Simulation summary

| compound | space group | method | result | lab value |
|---|---|---|---|---|
| Al3BC3 | P63/mmc | HSE06+D3 | theoretical min. direct gap 3.24 eV; density ρ 2.74 g/cm3; energy above the convex hull of competing phases 24 meV atom⁻¹ | Al3BC3 (phase not stated): density = 2.58 g/cm³ (ceramic) |
| BaPaReN4 | P4/nmm | r2SCAN+rVV10 | E_surf for the lowest-energy termination of the most easily formed face 0.54 J m-2 | - |
| TaNb2O6(1 1 0) surface | P-421m | r²SCAN | work function Φ 3.7 eV | - |
| CaWN2 | P-6m2 | r²SCAN | net magnetic moment μ 0.0 μB per atom | - |
| Cs2GaAlSe4 | C2 | HSE | theoretical band-gap energy 3.5 eV | - |
| Rh6Pd2Zn6Te | P-4m2 | r²SCAN | formation energy from the elements -0.4 eV per atom | - |
| KPtIn3 | P4/nmm | r2SCAN+rVV10 | formation energy from the elements -0.3 eV per atom | - |
| BaS2 | C2/c | r²SCAN | volume 30 Å3/atom | volume = 29.04 Å³/atom (diffraction) |